First-principles data

When the (100) face of GaRhRuTa [I-4m2] (t_film = 8.2 Å) is calculated with AM05, the WF is 4.29 eV.

We ran rev-vdW-DF2 on a neutral Te vacancy in Zr2N2Te [P-3m1] (30-atom cell) and found that its electronic density of states near the Fermi level (within about 0.4 eV) is 0.207 states/eV per atom.

We ran r²SCAN on FeNi14Si [P4/mmm] and found that its electronic density of states near the Fermi level (within about 0.4 eV) is 0.976 states/eV per atom, its spin polarisation of the electronic states near the Fermi level is -64.60 % and its maximum local spin moment is 3.145 μB.

When neutral antisite Pt on the Ag sublattice in Cu6AgPt [P4/mmm] (32-atom simulation cell, with respect to the elemental phases) is calculated with rev-vdW-DF2 (remark: doubtful: it includes the strain energy of another functional's geometry), the energy of formation is -0.97 eV.

We ran optB88-vdW on La9Ga4 [I4/m] and found that its electronic density of states near the Fermi level (within about 0.4 eV) is 1.043 states/eV per atom.

We ran SCAN+rVV10 on the (100) face of HgPb2S3 [C2/m] (t_film = 12.0 Å) and found that its ionization energy is 4.78 eV.

We ran r²SCAN+D3(BJ) on a two-dimensional (2D) nanosheet of MoTaS2Se2 [P2/m] (2-layer-thick film) and found that its energy of cleavage is 0.47 J/m^2.

We ran r²SCAN on Cu9Ag2Ca [C2/m] and found that its unit-cell parameter a is 8.572 Å, its unit-cell parameter b is 4.949 Å and its cell parameter along the c axis is 8.425 Å.

When the (100) face of Al5Fe2Ti [I4/mmm] (t_film = 7.8 Å) is calculated with MACE-MPA-0 (machine-learned potential), the specific surface energy is 1.81 J/m^2.

We ran MS-PBEl on Al3PtNb2 [P63/mmc] and found that its electronic density of states near the Fermi level (within about 0.4 eV) is 0.391 states/eV per atom.

We ran MACE-MPA-0 (machine-learned potential) on Pt2Ti2Mg [P4/mbm] and found that its softest optical mode frequency at q = 0 (negative if unstable) is 66.18 cm⁻¹.

When Cu3Na2FrP2 [R-3m] is calculated with GGA-PBEsol, the calculated band gap is 0.34 eV.

We ran r²SCAN+D3(BJ) on a neutral Se interstitial in HfTaTi2Se8 [Cm] (36-atom cell) and found that its largest host-atom relaxation distance is 1.189 Å.

We ran HISS on the (110) surface of Hf2Au3 [I4/mmm] (9.8 Å film) and found that its WF is 4.53 eV.

When Sn-site Bi in a sheet of SnZrHfS6 (1/4 substitution) is calculated with GGA-PBEsol, the WF is 6.65 eV.

When Y-site Hf in Sc4YMg [P4/mmm] (1/4 substitution) is calculated with GGA-PBEsol, the substitutional energy is 0.22 eV.

We ran LDA on the (110) face of AlZnTi2 [P4/mmm] (t_film = 7.9 Å) and found that its electronic density of states near the Fermi level (within about 0.2 eV) is 1.199 states/eV per atom.

When Sb-site Mn in chalcostibite CuSbS2 (1/8 substitution) is calculated with HISS, the calculated largest gap near E_F is 1.603 eV, the calculated highest occupied to lowest unoccupied eigenvalue gap is 0.000 eV, the net spin magnetic moment per cell is 4 μB and the maximum local spin moment is 4.414 μB. Experimentally, CuSbS2 (Pnma) has an optical gap of 1.4 eV (taken as an indirect edge, at an unstated temperature, by diffuse reflectance, on a powder).

We ran LDA on the (11-20) face of Zn4MgS3Te2 [R3m] (t_film = 4.0 Å) (remark: doubtful: it includes the strain energy of another functional's geometry) and found that its specific surface energy is 0.37 J/m^2.

When the (111) surface of vacancy-ordered double perovskite K2TiCl6 [Fm-3m] (11.2 Å film) is calculated with HISS, the calculated minimum vertical band gap is 4.250 eV.

When the (010) surface of Ga3AlSeTe5 [Cm] (4.1 Å film) is calculated with r²SCAN+rVV10, the ionization energy is 5.70 eV.

We ran HSE06 on N-site As in Cd2RuC6N6 [P-31m] (As doping level: 16.7%) and found that its calculated largest gap near E_F is 3.647 eV and its calculated highest occupied to lowest unoccupied eigenvalue gap is 3.647 eV.

We ran LDA on the (10-10) face of Al5Si [P-62m] (t_film = 8.4 Å) and found that its specific surface energy is 1.10 J/m^2.

When Ti-site Ge in cubic Laves phase Co2Ti (1/8 substitution) is calculated with r²SCAN (remark: doubtful: the cells may be in different spin or electronic states, so their differences needn't come from the stated change), the mean distance between the dopant and its 16 nearest neighbours is 2.792 Å.